Ti<sub>3</sub>VO<sub>4</sub> in Pm-3n; r²SCAN; max. atomic moment 0.46 Bohr magnetons; J<sub>s</sub> 0.07 T; spin polarization ratio at the Fermi energy (absolute value) 46 %
orthorhombic YFeO3 in Pnma; r2SCAN+U; volume per atom 11.3 Å^3/atom [measured: volume 11.19 Å³/atom (diffraction)]